Benchmark for hexagonal Rb2MnF6

Volume. Calculations give 17.57 Å³/atom with PBE, 16.13 Å³/atom with r2SCAN+U, 15.53 Å³/atom with r2SCAN+U+rVV10 and 17 Å³/atom with HSE06. Measurements give 15.67 Å³/atom (diffraction).

Density. Calculations give 3.69 g/cm³ with HSE06, 4.04 g/cm³ with r2SCAN+U+rVV10, 3.57 g/cm³ with PBE and 3.89 g/cm³ with r2SCAN+U. Experiment gives 3.98 g/cm³ (hexagonal, K2MnF6 type, X-ray density).